We ran PBEsol on BaSb2B2O7 (R32) and found that its elastic Debye temperature is 309.2 K.

When CEr3In (Pm-3m, no. 221) (keeping the Er3InO lattice) is calculated with LDA (VWN), the net magnetic moment is 1.70 μB/atom.

When Ga2AlAsSb2 (P3m1) (+2.25% uniaxial strain along [0001]) is calculated with LAK, the density of states within about 0.2 eV of the Fermi level is 0.020 states/eV per atom.

We ran HSE06 on Cr3MoNb2 (R-3m, no. 166) (biaxial ε_∥ = +1%, (0001) plane) and found that its lowest optical phonon at the zone centre (negative if imaginary) is 163.4 cm⁻¹.

When Br2Cd (Fm-3m, no. 225) is calculated with r²SCAN, the volume is 27.9 Å³/atom.

When GaTaO4 (F-43m) is calculated with r²SCAN, the lowest optical phonon at the zone centre (negative if imaginary) is 18.93 cm⁻¹, the mean electronic relative permittivity is 2.248, the long-wavelength refractive index (mean over directions) is 1.499 and the birefringence (extraordinary less ordinary index) is 0.000.

We ran SevenNet-l3i5 (machine-learned potential) on Mg2LaZn2 (I4/mmm) and found that its elastic constant C44 is 18.61 GPa, its Poisson's ratio (Hill average) is 0.360, its longitudinal speed of sound in a polycrystal is 3.784 km/s, its transverse speed of sound in a polycrystal is 1.768 km/s and its elastic Debye temperature is 208.6 K.

We ran PBEsol on Al2BaS4 (I422, no. 97) and found that its volume is 24.8 Å³/atom.

We ran PBEsol on Ba2S4Si (P21/m, no. 11) and found that its bulk modulus is 33 GPa.

We ran vdW-DF-C09 on MgCdO2 (Pmmn) (remark: doubtful: it includes the strain energy of another functional's geometry) and found that its formation energy is -2.06 eV/atom.

When MgRh4Y (F-43m, no. 216) is calculated with PET-OMAD-S (machine-learned potential) (remark: without LO-TO splitting), the highest zone-center phonon frequency is 296 cm-1.

When BaCuInSn2 (Imm2, no. 44) is calculated with r²SCAN, the formation energy is -0.44 eV/atom.

We ran HSE06 on Al5C3N (P63mc, no. 186) (-1% uniaxial strain parallel to [11-20]) and found that its theoretical smallest direct gap is 2.510 eV.

When CoGa3Ni2 (P4/mmm, no. 123) is calculated with HSE06, the lowest optical phonon at the zone centre (negative if imaginary) is 104.5 cm⁻¹.

When LiSbTe2 (R-3m) is calculated with PET-OMAD-S+D3(BJ) (machine-learned potential), the bulk modulus is 42 GPa.

When Ag2NaIrH6 (Fm-3m) is calculated with DD-RSH-CAM, the theoretical band gap is 4.71 eV.

When Ga2GeSe2Sn (R3m, no. 160) is calculated with rVV10, the elastic constant C44 is 10.53 GPa and the Poisson's ratio (Hill average) is 0.295.

When Hf2OSi (P63/mmc, no. 194) is calculated with r2SCAN+SOC, the theoretical band gap is 0.00 eV.

When HfSn3S7Se (R3m) is calculated with r²SCAN (remark: doubtful: two programs disagree under PBEsol), the hole mass (harmonic mean over directions) is 1.133 m_e.

In experiments on unstrained InSe (P-6m2), the band gap is 1.31 eV (4 K, near-band-edge photoluminescence peak). We ran PBEsol+D3 on ε-InSe (-3% uniaxial strain parallel to [0001]) (remark: doubtful: the gap is so narrow that the bands may be crossed or inverted) and found that its theoretical band gap is 0.07 eV.

We ran HISS on CoNi4 (Immm, no. 71) (remark: doubtful: the cell isn't fully relaxed) and found that its theoretical band gap is 0.00 eV.

In experiments on unstrained BaO6Ta2 (tetragonal, P4/mbm), the band gap is 3.8 eV. We ran LDA on BaO6Ta2 (P-31m, no. 162) (+3% biaxial strain parallel to (11-20), zero out-of-plane strain) and found that its theoretical smallest direct gap is 4.139 eV.

When RhPdZnAl (P4mm) is calculated with PET-OMat-S (machine-learned potential), the lowest optical phonon at the zone centre (negative if imaginary) is 117.2 cm⁻¹.

We ran mBJ on ordered SrSe0.25Te0.75 (Cmmm, no. 65) (remark: doubtful) and found that its mean electron effective mass is 0.41 m_e.